Calculated properties

- W4SSe7 [Cm]: SCAN calculated VBM–CBM gap 1.2 eV
- LuYB8 [Pmc21]: DFT (PBEsol) calculated VBM–CBM gap 0.0 eV
- Rh2S3 [R-3c], (0001) face, 5.3-Å-thick slab: HSEsol (remark: doubtful: the step to a band edge, which was taken from another method's bands, may not hold here) calculated VBM–CBM gap 0.6 eV [expt.: bulk Rh2S3 (Pbcn): band gap 0.8 eV (300 K, thermal activation)]
- antifluorite Li2Te [Fm-3m], (111) face, 14.9-Å-thick slab: DFT (PBEsol) calculated VBM–CBM gap 2.6 eV
- TiFeCl6 [R3]: HSEsol calculated VBM–CBM gap 1.7 eV
- GaTe, sheet: HSE06@PBE calculated VBM–CBM gap 2.2 eV
- Na2Ga3 [I4/mmm]: DFT (r2SCAN) calculated VBM–CBM gap 0.2 eV
- Pb3Bi5SbTe12, sheet: DFT (PBEsol) calculated VBM–CBM gap 0.9 eV
- GeSiN2 [I-42d]: hybrid DFT (HSE06) calculated VBM–CBM gap 0.0 eV
- Pb4Hf2ZrSnO12 [Amm2]: PBEsol0 calculated VBM–CBM gap 3.9 eV
- NbAs2 [C2/m], (110) surface, 6.2 Å film: DFT (PBE) calculated VBM–CBM gap 0.0 eV [expt.: bulk NbAs2 (C2/m): band gap 0 eV (a metal, no gap)]
- YRh2Ge2 [I4/mmm]: r2SCAN+rVV10 calculated VBM–CBM gap 0.0 eV
- TlYS2 [R-3m], (11-20) surface, 5.9 Å film: HSE06@PBE calculated VBM–CBM gap 1.9 eV
- Mg3CdO4 [Pm-3m]: PBE+D3(BJ) calculated VBM–CBM gap 1.1 eV
- NiAs2, (111) film, ~10 Å thick, outermost As replaced by P: DFT (PBE) calculated VBM–CBM gap 0.0 eV
- Ga4AlPAs4 [I-4m2], (100) face, 8.0-Å-thick slab: hybrid DFT (HSE06) calculated VBM–CBM gap 1.7 eV
- β-Ga2Se3 [Cc]: DFT-LDA calculated VBM–CBM gap 0.8 eV [expt.: band gap 1.98 eV (β, 300 K, indirect, optical absorption)]
- SnGe [F-43m], (110) surface, 8.6 Å film, hydrogen-capped: PBE+D3(BJ) calculated VBM–CBM gap 0.7 eV
- α-Ga2O3 [R-3c], (0001) face, 13.4-Å-thick slab: DFT-LDA calculated VBM–CBM gap 2.8 eV [expt.: bulk Ga2O3 (α, corundum, R-3c): band gap 5.1 eV]
- PbCdSSe [R3m], (11-20) face, 8.5-Å-thick slab: DFT (PBE) calculated VBM–CBM gap 1.7 eV
- HfTiCSi [Pmc21], (010) face, 4.8-Å-thick slab: DFT (r2SCAN) calculated VBM–CBM gap 0.0 eV
- Rb4SnS4 [P-43m]: PBE0@PBE calculated VBM–CBM gap 3.9 eV
- KY2AgO4 [C2/m], (010) face, 8.6-Å-thick slab: DFT (PBE) calculated VBM–CBM gap 2.5 eV
- MoSeTe [P-3m1], sheet, 4 layers: PBE0@PBE calculated VBM–CBM gap 1.5 eV